Simulation summary

DD-RSH-CAM run on B2C in P4/mbm finished: calculated energy band gap = 3.55 eV
the Bethe-Salpeter equation (on r²SCAN's bands, from G0W0's gap) run on Cs₂NbOBr₅ in I4mm, #107, gap: G0W0 finished: calculated first bright exciton energy (based on the G0W0 gap) = 3.06 eV
DFT (r2SCAN) run on PaO₂F in Pnma, #62 finished: heat of formation = -3.88 eV/atom
DFT (r2SCAN) run on CuScSe2 in P3m1 finished: heat of formation = -1.28 eV/atom
r²SCANh run on Th₃PaO₈ in Cmmm, #65 finished: heat of formation = -4.14 eV/atom
r²SCAN+U run on inverse spinel NiFe₂O₄ in Imma, #74 finished: heat of formation = -1.48 eV/atom [experiment: NiFe2O4 (trevorite, Fd-3m): formation enthalpy = -258.1 kcal/mol]
r²SCAN+U run on LiMn₂O₄ in C2/m, #12 finished: calculated direct band gap = 0.69 eV [experiment: LiMn2O4 (Fd-3m): band gap = 1.2 eV]
HSE06+D3 run on Mg3SbAs in P63mc finished: volume per atom = 25.2 Å³ per atom
an optimally tuned hybrid (PBE-based, with a spin-orbit correction) run on cubic CaHfF₆ finished: calculated difference between the minimum direct gap and the fundamental gap with the optimally tuned hybrid functional = 0.00 eV
PBE+U run on LiFe₂OF₅ in Cm, #8 finished: mass density = 3.36 g/cm³
DFT-PBE run on MnCoSb₂ in P3̄m1, #164 finished: maximum local magnetic moment = 3.35 Bohr magnetons, μ0M = 0.63 T, abs(P(EF)) = 46 %, lowest energy among non-FM spin configurations, referenced to FM = 13 meV per magnetic atom
DFT-PBE run on RbWF₆ in R3̄m, #166 finished: heat of formation = -2.73 eV/atom [experiment: RbWF6 (phase not stated): formation enthalpy = -2236 kJ/mol (single crystal)]
DFT-PBE run on KInSe₂ in I4̄2d, #122 finished: magnetic moment per atom = 0.00 μ_B/atom
DFT-PBE run on CoAsS in P2₁3, #198 finished: calculated direct band gap = 1.11 eV
HSEsol run on zinc-blende ZnSe in F-43m finished: volume per atom = 22.4 Å³ per atom [experiment: volume = 22.76 Å³/atom (diffraction)]
DFT (r2SCAN) run on LiInS2 in Cm finished: volume per atom = 22.7 Å³ per atom [experiment: LiInS2 (Pna21): volume = 22.43 Å³/atom (diffraction)]